Computed values

Crystal, Space group, System, Functional, Remark, Result, measured
nickel silicide (NiSi), C2/m, constrained to the NiGe lattice, BEEF-vdW, -, average DOS within approximately ±0.2 eV of the Fermi level 0.422 states/eV per atom, -
cadmium cobalt selenide (CdCoSe2), P-4m2, -, r2SCAN+rVV10, not the ground state, net spin moment 0.75 Bohr magnetons per atom, -
C16H48Ge4Ga2P2, P-1, -, r2SCAN+D3(BJ), doubtful, directionally averaged hole effective mass (harmonic mean) 3.699 m0, -
BaBiTe2F, C2/m, -, DFT (LDA), doubtful: it includes the strain energy of another functional's geometry, formation enthalpy -1.62 eV per atom, -
copper gallium tin selenide (CuGaSnSe4), I-4, -, MACE-MPA-0 (machine-learned potential), -, formation enthalpy -0.44 eV per atom, -
Pb5SSe3Te, R3m, -, DFT-PBEsol, doubtful: the gap is so narrow that the bands may be inverted, directionally averaged hole effective mass (harmonic mean) 0.102 m0, -
Cd3Be5S4Se4, P3m1, -, DFT-PBEsol, -, directionally averaged hole effective mass (harmonic mean) 0.365 m0, -
Zr6NiSe2, P-62m, -, SevenNet-l3i5 (machine-learned potential), -, bulk modulus B 98 GPa, -
C18H12N6NiS4, P-1, at p = 2 GPa, r2SCAN+D3(BJ), -, lowest Γ-point phonon frequency excluding acoustic modes (imaginary reported as negative) 52.49 cm^-1, -
ZrSn2PtS8, P3m1, +1% uniaxial strain along [1-100], r2SCAN+rVV10, -, atomic volume 21.9 Å3/atom, -
Rb2GeBr3Cl2I, Cm, "Cm ordering, 50% unlike pairs", DFT-HSE06, -, calculated E_gap 1.36 eV, -
LiCdInSe3, Cm, -, MACE-MPA-0 (machine-learned potential), -, bulk modulus B 32 GPa, -
aluminum indium arsenide (Al2InAs3), Cmc2_1, +0.75% uniaxial strain parallel to [001], DFT-r2SCAN, -, ΔE vs. the undeformed cell 0.569 meV atom⁻¹; uniaxial stress (tension positive) 0.989 GPa, -
Cd5S4Se, I4/m, -2% uniaxial strain along [001], TM, -, threshold energy for strong absorption (10 per micrometer) 2.685 eV; power reflection coefficient at 589 nm 30.60 %; index of refraction at 589 nm 3.471; optical constant k at λ = 589 nm 0.124; index of refraction at 193 nm 1.569; optical constant k at λ = 193 nm 1.913, -
Zr2IrNi3, R-3m, -, DFT-r2SCAN, -, average DOS within approximately ±0.2 eV of the Fermi level 0.811 states/eV per atom, -
V3Ag2 intermetallic, I4/mmm, constrained to the Ti3Ag2 lattice, PBEsol+SOC, -, average DOS within approximately ±0.2 eV of the Fermi level 0.983 states/eV per atom, -
Nb2MoNi intermetallic, Fm-3m, -, DFT-r2SCAN, -, lowest Γ-point phonon frequency excluding acoustic modes (imaginary reported as negative) 158.4 cm^-1, -
Ge7S5SeTe, R3m, -, MACE-MPA-0 (machine-learned potential), -, bulk modulus B 36 GPa, -
Cd2ZnSe2Te, I-4m2, -, DFT-r2SCAN, -, atomic volume 28.4 Å3/atom, -
MnFeGe, Pmmn, -, DFT-PBEsol, -, net spin moment 1.58 Bohr magnetons per atom, -
lanthanum zirconium silver nitride (LaZrAgN), Cmcm, -, DFT-r2SCAN, -, cell parameter a 3.514 Å; lattice parameter b 19.65 Å; c-axis length 4.552 Å; calculated density 7.439 g/cm^3; mean nearest-neighbour (NN) spacing 2.509 Å, -
CsHS, P21/m, -, PBEsol+D4, doubtful, directionally averaged hole effective mass (harmonic mean) 1.071 m0, -
La2Zr2O7 pyrochlore, -, -, HSE06+BSE, doubtful, exciton binding energy (lowest direct state) 0.452 eV; n at 589 nm including e–h interaction 2.147, -
Rb2PuCl6, P-3m1, -, PBEsol+SOC, -, net spin moment 0.41 Bohr magnetons per atom, -
Y5N, R-3m, -, DFT-PBEsol, -, formation enthalpy -0.58 eV per atom, -
Mn2CuCd intermetallic, F-43m, -, DFT-PBEsol, -, calculated density 8.368 g/cm^3; mean nearest-neighbour (NN) spacing 2.641 Å; cell parameter a 6.099 Å; average nearest-neighbor distance at the 8-coordinate Cd site 2.641 Å, -
BN, P-6m2, +2% uniaxial strain parallel to [1-100], r2SCAN+rVV10, -, calculated E_gap 4.78 eV, unstrained BN (P-6m2): optical gap 6.04 eV (deep-UV cryogenic micro-photoluminescence of the exciton)
A15 Zr3Sn, Pm-3n, -, DFT-r2SCAN, -, formation enthalpy -0.40 eV per atom, -
ilmenite NiTiO3, R-3, -, DFT-HSE06, -, calculated E_gap 4.02 eV, -
OsHBr2Cl4, C2/m, "-3% biaxial strain in the (100) plane, other dimensions held", HSE06+D3, -, calculated E_gap 1.79 eV, -
Fe3CoAl4, P4/mmm, at 4 GPa, EAM (force field), -, atomic volume 12.9 Å3/atom, -
Ru3Ga intermetallic, Pm-3m, constrained to the Fe3Ga lattice, DFT-r2SCAN, -, average DOS within approximately ±0.2 eV of the Fermi level 1.116 states/eV per atom; Fermi-surface average of v_F 3.444 10⁵ m/s; G_H 98.87 GPa; E_Hill 277.2 GPa; elastic constant C11 540.4 GPa; elastic constant C12 436.3 GPa, -